| Formula | Symmetry | Case | Functional | Remark | Result | expt. |
|---|---|---|---|---|---|---|
| FeSn₂ (iron distannide) | No. 69 | - | HSE06 | - | V/N 20 Å3/atom | FeSn2 (I4/mcm): volume 18.97 Å³/atom (diffraction) |
| gallium aluminum antimonide (Ga₄Al₃Sb₇) | No. 160 | - | PBEsol | - | formation energy from the elements -0.1 eV/atom | - |
| Cs2NaZnF6 | Fm-3m | at 4 GPa | optPBE-vdW | - | V/N 16 Å3/atom | - |
| chromium bismuth oxide (CrBiO₄) | No. 15 | - | HSE06 | doubtful: it relaxed to a cell whose proportions differ from the given one's by over 8% | theoretical E_g 1.8 eV | - |